{"compound": "L10 CuNi", "system": "+3% [100] uniaxial strain, lateral dimensions fixed", "method": "PBE", "remark": "without LO-TO splitting", "highest-frequency Γ mode without LO–TO splitting [cm⁻¹]": 258}
{"compound": "rhombohedral Sb2STe2", "space_group": "R3m, rhombohedral", "method": "PET-OMat-S+D3(BJ) (machine-learned potential)", "remark": "without LO-TO splitting", "highest-frequency Γ mode without LO–TO splitting [cm⁻¹]": 204}
{"compound": "trigonal Al3As2Sb", "space_group": "P3m1, trigonal", "method": "PBE", "remark": "without LO-TO splitting", "highest-frequency Γ mode without LO–TO splitting [cm⁻¹]": 358}
{"compound": "AlB2-type hafnium diboride", "system": "+2.4% equibiaxial strain in (0001), other strain components zero", "method": "PW91", "remark": "without LO-TO splitting", "highest-frequency Γ mode without LO–TO splitting [cm⁻¹]": 704}
{"compound": "orthorhombic CuBiTe2", "space_group": "Pnma, orthorhombic", "method": "MACE-MPA-0 (machine-learned potential)", "remark": "without LO-TO splitting", "highest-frequency Γ mode without LO–TO splitting [cm⁻¹]": 153}
{"compound": "Ni2AgCuPd2", "space_group": "Amm2", "method": "MACE-MPA-0 (machine-learned potential)", "remark": "without LO-TO splitting", "highest-frequency Γ mode without LO–TO splitting [cm⁻¹]": 242}
{"compound": "tetragonal InAlSb2", "space_group": "P-4m2, tetragonal", "system": "uniaxial strain ∥ [001]: +2.4%", "method": "PBE+D4", "remark": "without LO-TO splitting", "highest-frequency Γ mode without LO–TO splitting [cm⁻¹]": 312}
{"compound": "orthorhombic InGaNSb", "space_group": "Pmm2, orthorhombic", "method": "PET-OMat-S (machine-learned potential)", "remark": "without LO-TO splitting", "highest-frequency Γ mode without LO–TO splitting [cm⁻¹]": 526}
{"compound": "rhombohedral B2NP", "space_group": "R3m, rhombohedral", "method": "GFN1-xTB (tight binding)", "remark": "without LO-TO splitting", "highest-frequency Γ mode without LO–TO splitting [cm⁻¹]": 953}
{"compound": "orthorhombic MnCuPd2", "space_group": "Pmmm, orthorhombic", "method": "PET-OMat-S (machine-learned potential)", "remark": "not the ground state; without LO-TO splitting", "highest-frequency Γ mode without LO–TO splitting [cm⁻¹]": 214}
{"compound": "trigonal ZrPCl", "space_group": "P3m1, trigonal", "system": "+1.6% equibiaxial strain in (0001), other strain components zero", "method": "PBE+D3(BJ)", "remark": "without LO-TO splitting", "highest-frequency Γ mode without LO–TO splitting [cm⁻¹]": 345}
{"compound": "tetragonal aluminum oxide", "space_group": "P-4m2, tetragonal", "method": "PBEsol", "remark": "without LO-TO splitting", "highest-frequency Γ mode without LO–TO splitting [cm⁻¹]": 789, "experiment": "Al2O3 (corundum, R-3c): highest zone-centre phonon 751 cm⁻¹ (ceramic, Raman backscattering)"}
{"compound": "wurtzite cadmium selenide", "space_group": "P6_3mc, hexagonal", "method": "PBEsol", "remark": "without LO-TO splitting", "highest-frequency Γ mode without LO–TO splitting [cm⁻¹]": 184}
{"compound": "orthorhombic SiSn", "space_group": "Pmma, orthorhombic", "method": "PET-MAD-S 1.6 (machine-learned potential)", "remark": "without LO-TO splitting", "highest-frequency Γ mode without LO–TO splitting [cm⁻¹]": 428}
{"compound": "cubic Hg4TeSe3", "space_group": "P-43m, cubic", "method": "PBEsol", "remark": "without LO-TO splitting", "highest-frequency Γ mode without LO–TO splitting [cm⁻¹]": 162}
{"compound": "monoclinic IrNi3Si4", "space_group": "Pm, monoclinic", "method": "GFN1-xTB (tight binding)", "remark": "doubtful: it relaxed to a cell whose proportions differ from the given one's by over 8%; without LO-TO splitting", "highest-frequency Γ mode without LO–TO splitting [cm⁻¹]": 341}
{"compound": "HfNiSi", "space_group": "F-43m", "system": "-0.75% biaxial strain in the (001) plane", "method": "PET-OMat-S (machine-learned potential)", "remark": "without LO-TO splitting", "highest-frequency Γ mode without LO–TO splitting [cm⁻¹]": 315}
{"compound": "NaAlSi", "space_group": "P4/nmm", "system": "+1.5% uniaxial strain along [001], other dimensions held", "method": "PET-MAD-S 1.6 (machine-learned potential)", "remark": "without LO-TO splitting", "highest-frequency Γ mode without LO–TO splitting [cm⁻¹]": 397}
{"compound": "tetragonal Hf2ZrTiSe8", "space_group": "I-42m, tetragonal", "method": "PBEsol", "remark": "without LO-TO splitting", "highest-frequency Γ mode without LO–TO splitting [cm⁻¹]": 282}
{"compound": "monoclinic AlIn5P6", "space_group": "Cm, monoclinic", "method": "SevenNet-l3i5 (machine-learned potential)", "remark": "without LO-TO splitting", "highest-frequency Γ mode without LO–TO splitting [cm⁻¹]": 401}
{"compound": "trigonal K2BaMgP2O8", "space_group": "P-3m1, trigonal", "method": "SevenNet-0+D3(BJ) (machine-learned potential)", "remark": "without LO-TO splitting", "highest-frequency Γ mode without LO–TO splitting [cm⁻¹]": 1088}
{"compound": "hexagonal gallium phosphide", "space_group": "P6_3mc, hexagonal", "system": "constrained to the GaAs lattice", "method": "r2SCAN", "remark": "without LO-TO splitting", "highest-frequency Γ mode without LO–TO splitting [cm⁻¹]": 328, "experiment": "unstrained GaP (F-43m): highest zone-centre phonon 366 cm⁻¹ (300 K, infrared reflectivity)"}
{"compound": "trigonal HgCd3S3Se", "space_group": "P3m1, trigonal", "method": "PBE", "remark": "without LO-TO splitting", "highest-frequency Γ mode without LO–TO splitting [cm⁻¹]": 273}
{"compound": "α′-Ag3In", "space_group": "Pm-3m, cubic", "method": "LDA", "remark": "without LO-TO splitting", "highest-frequency Γ mode without LO–TO splitting [cm⁻¹]": 166}
{"compound": "cubic YSn3", "system": "constrained to the YPb3 lattice", "method": "PET-MAD-S 1.6 (machine-learned potential)", "remark": "without LO-TO splitting", "highest-frequency Γ mode without LO–TO splitting [cm⁻¹]": 112}
{"compound": "orthorhombic zinc germanium nitride", "space_group": "Pna2_1, orthorhombic", "system": "constrained to the ZnSiN2 lattice", "method": "PBEsol", "remark": "without LO-TO splitting", "highest-frequency Γ mode without LO–TO splitting [cm⁻¹]": 852, "experiment": "unstrained ZnGeN2 (Pna21): highest zone-centre phonon 785.9 cm⁻¹ (single crystal, polarized micro-Raman)"}
{"compound": "O3-type sodium cobalt oxide", "system": "uniaxial strain ∥ [1-100]: +2%", "method": "PBEsol", "remark": "without LO-TO splitting", "highest-frequency Γ mode without LO–TO splitting [cm⁻¹]": 570, "experiment": "unstrained NaCoO2 (alpha, three-layer hexagonal cell, R-3m): highest zone-centre phonon 586.4 cm⁻¹ (powder, 300 K, Raman)"}
{"compound": "hexagonal Mg4PBr5", "space_group": "P-62m, hexagonal", "system": "constrained to the Mg4PCl5 lattice", "method": "PET-OMAD-S (machine-learned potential)", "remark": "without LO-TO splitting", "highest-frequency Γ mode without LO–TO splitting [cm⁻¹]": 434}
{"compound": "α-zirconium", "space_group": "P6_3/mmc, hexagonal", "system": "+2% [11-20] uniaxial strain, lateral dimensions fixed", "method": "PBE", "remark": "without LO-TO splitting", "highest-frequency Γ mode without LO–TO splitting [cm⁻¹]": 142}
{"compound": "cubic cesium lead fluoride", "method": "CHGNet 0.3.0 (machine-learned potential)", "remark": "without LO-TO splitting", "highest-frequency Γ mode without LO–TO splitting [cm⁻¹]": 112}
{"compound": "tetragonal TiNbCN", "space_group": "P4/mmm, tetragonal", "method": "PET-OMAD-S (machine-learned potential)", "remark": "without LO-TO splitting", "highest-frequency Γ mode without LO–TO splitting [cm⁻¹]": 619}
{"compound": "half-Heusler MnNiSb", "space_group": "F-43m", "method": "r2SCAN", "remark": "without LO-TO splitting", "highest-frequency Γ mode without LO–TO splitting [cm⁻¹]": 231}